| crystal | symmetry | case | theory | remark | result | lab value |
|---|---|---|---|---|---|---|
| Sn4TiSe8Te2 | P3m1 | - | vdW-DF-C09 | - | density of states N(E) averaged over approximately E_F ± 0.4 eV 0.315 states/eV per atom | - |
| Hg2SnGeP4 | I-4 | - | HSE03 | - | effective mass of electrons 0.04 m_e | - |
| CsScH2P2O8 | P21/c | +1.5% uniaxial strain along [100] | PBEsol | - | static k value 9 | - |
| BiMn2Na3O6 | C2/m, no. 12 | at a pressure of 10 GPa | r2SCAN | - | maximum local spin moment 3.623 μB | - |
| TlHgRbCl6 | P312, no. 149 | - | r2SCAN | doubtful | hole effective mass (harmonic mean over directions) 4.235 m_e | - |
| Al2Cu3Ti3Ni2 | Pm, no. 6 | - | MACE-MPA-0 (machine-learned potential) | - | cell volume per atom 14 Å³ per atom | - |
| Sn2SrBaCl12 | R-3m, no. 166 | - | r2SCAN | doubtful: it includes the strain energy of another functional's geometry | formation energy -1.7 eV per atom | - |
| WSSe | P3m1 | -0.75% biaxial strain in the (0001) plane | HSE06+D3 | - | calculated E_g (direct) 1.332 eV; hole effective mass (harmonic mean over directions) 0.653 m_e; strain energy per atom 2.055 meV/atom; average in-plane stress (tensile positive) -2.196 GPa | WSSe (alloy, P63/mmc): optical gap = 1.77 eV (1 layer, micro-photoluminescence peak) |